Computed values

formula; space group; system; measured; theory; remark; result
Ge2Se3; R-3m; -; -; r²SCAN+rVV10; -; "density 5.74 g/cm³; energy above competing phases 75 meV/atom; cohesive energy 3.45 eV/atom; states at Fermi level 0.44 per eV per atom"
Ti5CN4; R-3m; -; TiC0.2N0.8 (alloy, Fm-3m): linear thermal expansion coefficient 9.28 10⁻⁶/K (298 to 1273 K, high-temperature powder XRD); a learned potential, quasi-harmonic to first order, on a structure that the potential relaxed and DFT didn't; -; thermal expansion along c at 300 K by a learned potential 6.7 10⁻⁶/K
InAl4As5; Imm2; -; -; r²SCAN+rVV10; -; formation energy -0.55 eV/atom
Mg2GeSiN4; Pmn2_1; -; -; r²SCAN, averaged at 300 K, over all directions; -; mean hole mass 1.61 mₑ
In4Ni2Mn; P4/mmm; -; -; r²SCAN+DMFT at 600 K with a fixed double counting, paramagnetic, with an assumed rate for phonons; -; "resistivity at 600 K by DMFT 113 μΩ cm; Seebeck coefficient at 600 K by DMFT 3.4 μV/K"
BaSi2-type strontium digermanide; -; -; -; G0W0@r²SCAN; -; computed least direct gap by G0W0, before the exciton 1.18 eV
HoCd3Pb; Imma; -; -; r²SCAN, with independent particles; -; "film's extinction coefficient k at 193 nm 1.86; film's refractive index n at 193 nm 0.57"
AlKTe2; I4/mcm; -; -; phonons at Γ and the response to a field (r²SCAN+rVV10); -; "static permittivity, as AMSET was given it 8.6; polar phonon's effective energy 23 meV"
ZnMnGa4S8; P-4; -; -; r²SCAN+rVV10; -; "density 3.71 g/cm³; energy above competing phases 2 meV/atom; cohesive energy 3.89 eV/atom"
ZrNa2Te3; C2/m; -; -; DFT-r2SCAN; -; magnetic moment 0.00 μB/atom
calcium copper selenite (CaCu(SeO3)2); C2/c; temperature: 300; -; Boltzmann equation in the hybrid HSE06; -; "mean width of the phonons, as a share of their frequency, at 300 K by the Boltzmann equation in HSE06 2.91 %; share of the lattice thermal conductivity that is tunnelling between modes at 300 K by the Boltzmann equation in HSE06 13.59 %"
Ga3AlN4; Pm; -; "Al0.25Ga0.75N (alloy, amorphous): optical gap 4.1 eV (film, from transmission cutoff near 300 nm, UV-visible transmission); Ga3AlN4 (alloy, P63mc): band gap 3.95 eV (film, 106 nm, 300 K, spectroscopic ellipsometry)"; DFT-HSE06; -; "computed least direct gap 3.73 eV; computed band gap with spin-orbit coupling 3.73 eV; density 5.45 g/cm³; energy above competing phases 4 meV/atom"
europium thioaluminate (EuAl2S4); Fddd; -; -; DFT-r2SCAN; the magnetic order is undecided; magnetic moment 1.00 μB/atom
GaZn2O2N; Cmc2_1; temperature: 300, mass of: Ga, mass: 112.4; -; Boltzmann equation in r²SCAN, with Ga's mass set to 112.4; -; "mean lattice thermal conductivity at 300 K by the Boltzmann equation in r2SCAN, with one element's mass changed 38.55 W/(m K); lattice thermal conductivity in its best direction at 300 K by the Boltzmann equation in r2SCAN, with one element's mass changed 43.48 W/(m K); lattice thermal conductivity in its worst direction at 300 K by the Boltzmann equation in r2SCAN, with one element's mass changed 34.20 W/(m K); ratio of the best direction's lattice thermal conductivity to the worst's at 300 K by the Boltzmann equation in r2SCAN, with one element's mass changed 1.27; mean lattice thermal conductivity with one isotope of each element at 300 K by the Boltzmann equation in r2SCAN, with one element's mass changed 40.73 W/(m K); mean width of the phonons, as a share of their frequency, at 300 K by the Boltzmann equation in r2SCAN, with one element's mass changed 0.90 %"
Cu5Ti(111) surface; F-43m; -; -; DFT-r2SCAN; -; surface energy 1.73 J/m2
GaAgLi2; F-43m; -; -; DFT-r2SCAN; -; volume 15.2 Å³/atom
CuY5Te4; I4/m; -; -; Boltzmann equation in r²SCAN+rVV10; -; "share of the lattice thermal conductivity that is tunnelling between modes at 300 K by the Boltzmann equation in r2SCAN 3.34 %; mean width of the phonons, as a share of their frequency, in r2SCAN with dispersion forces at 300 K 1.1 %"
InNd4Te3; I4/mmm; -; -; r²SCAN, from the optical spectrum; -; plasma energy of the free electrons 2.97 eV
Al2Ni3Ti; P-3m1; -; -; DFT-r2SCAN; -; "density 6.28 g/cm³; energy above competing phases 9 meV/atom; cohesive energy 4.94 eV/atom; states at Fermi level 0.30 per eV per atom"
Fe6YbGe6; P6/mmm; -; -; DFT-r2SCAN; -; magnetic moment 0.00 μB/atom
smithsonite (zinc(II) carbonate); -; -; thermal conductivity 3.43 W/(m K) (polycrystal, 97% dense, 308 K, steady state); Boltzmann equation in r²SCAN; -; "share of the lattice thermal conductivity that is tunnelling between modes in r2SCAN at 300 K 6.62 %; ratio of the best direction's lattice thermal conductivity to the worst's at 300 K by the Boltzmann equation in r2SCAN 1.06; lattice thermal conductivity in its worst direction at 300 K by the Boltzmann equation in r2SCAN 5.16 W/(m K); mean width of the phonons, as a share of their frequency, in r2SCAN at 300 K 2.3 %; mean lattice thermal conductivity at 300 K by the Boltzmann equation in r2SCAN 5.27 W/(m K)"
Na2HgF6; Pnnm; -; -; DFT-r2SCAN; -; volume 14.7 Å³/atom
Mn2HgTe4; Fd-3m; -; -; DFT-r2SCAN; -; volume 29.4 Å³/atom
Zn4MgSe5; I-4; temperature: 900, bands: hse06, carriers: electrons, doping: 19; -; strained cells' stresses (r²SCAN+rVV10); -; longitudinal modulus, as AMSET was given it 99 GPa